Crystal; Space group; System; Theory; Remark; Ionization potential [eV]; experiment
2H-SnS2; P-3m1; sheet, 2 layers; HSE06@PBE; -; 7.32; SnS2 (P-3m1): ionisation energy 6.54 eV
SrPbPI; R3m; two-dimensional crystal, 1L nanosheet; HSE03; doubtful; 6.42; -
Li3Sb; Fm-3m; (110) surface, 4.6 Å film; TPSS; -; 3.47; Li3Sb (α, Na3As type, P63/mmc): ionisation energy 3.9 eV (photoemissive threshold)
Ga3Al2Sb5; R3m; (11-20) surface, 8.8 Å film; DFT (PBE); -; 4.66; -
alpha-cristobalite-like CO2; -; (001) slab, film 16.9 angstroms in thickness; r2SCAN+D3(BJ); -; 9.43; -
ordered Ga0.5Al0.5P; Pmc21; (010) slab, film 13.3 angstroms in thickness; HSE06@PBE; -; 5.88; -
rutile SnO2; P42/mnm; (001) surface, 6.4 Å film; HSE06@PBE; -; 8.34; SnO2 (P42/mnm): ionisation energy 8.6 eV
In2AlP3; I-4m2; (100) slab, film 6.1 angstroms in thickness; HSE06@PBE; -; 5.72; -
WS2; P63/mmc; two-dimensional crystal, 1L nanosheet; DFT (LDA); -; 5.90; WS2 (R3m): ionisation energy 5.74 eV (film, 1 layer)
zinc-blende ZnSe; F-43m; (110) slab, film 8.0 angstroms in thickness; BLYP+D3(BJ); -; 5.53; ionisation energy 6.82 eV ((110) face)
WMoS2Se2; -; Bi_Se center (next to 1 Mo and 2 W) in a sheet, 1 in every 12 substituted; DFT (r2SCAN); doubtful; 5.96; -
rutile ZnF2; -; (110) slab, film 6.7 angstroms in thickness; WC; -; 8.64; -
α-quartz GeO2; P3221; (0001) surface, 7.6 Å film; PBE+D3(BJ); -; 8.20; -
zinc-blende TaC; -; (110) slab, film 6.7 angstroms in thickness; DFT (LDA); -; 4.50; -
ZnCl2; R-3m; sheet, 3 layers; HSE06@PBE; -; 8.84; -
SnGeCr2Te6; -; two-dimensional crystal; SCAN; doubtful; 4.66; -
Ga3Al2P4As; R3m; (11-20) slab, film 7.9 angstroms in thickness; hybrid DFT (HSE06); -; 5.91; -
HfSiO4; Cmmm; (010) surface, 13.1 Å film; DFT (PBEsol); -; 7.23; -
Li2SbNbO6; Amm2; (010) slab, film 6.6 angstroms in thickness; DFT (PBEsol); -; 7.82; -
Cd3SSeTe; P3m1; (11-20) slab, film 6.5 angstroms in thickness; DFT (PBE); -; 5.52; -
Mg2Cd2HgTeSe4; C2; (100) slab, film 4.8 angstroms in thickness; HSE06@PBE; -; 6.22; -
rock-salt SrSe; -; (110) slab, film 11.0 angstroms in thickness; DFT (r2SCAN); -; 4.18; -
Al2AsBi; R3m; (11-20) slab, film 8.5 angstroms in thickness; DFT (r2SCAN); -; 4.89; -
Cd2Hg3Se2Te3; Cm; (010) surface, 4.6 Å film; HSEsol; -; 5.83; -
ordered Cd0.5Zn0.5O; P3m1; (11-20) slab, film 10.1 angstroms in thickness; DFT (LDA); -; 6.12; -
delta-GaSe; -; two-dimensional crystal, 1L nanosheet; revPBE+D3(BJ); -; 5.66; GaSe (P-6m2): ionisation energy 5.4 eV (ultraviolet photoemission in ultrahigh vacuum)
LiCaN; Pnma; (010) slab, film 5.4 angstroms in thickness; DFT (r2SCAN); -; 3.32; -
Bi2Sb4Se6Te3; -; sheet; DFT (r2SCAN); -; 5.65; -
Nb2O5; P21/m; two-dimensional crystal, 2 ML; DFT (PBE); -; 9.28; Nb2O5 (phase not stated): ionisation energy 7.79 eV
Ta2O5; Pmmn; (010) surface, 19.5 Å film; AM05; -; 5.41; -
GeSiO4; C2221; (110) surface, 15.0 Å film; HSE06@PBE; -; 9.65; -
SnGeO4; Cmmm; (010) surface, 13.1 Å film; DFT (PBE); -; 7.64; -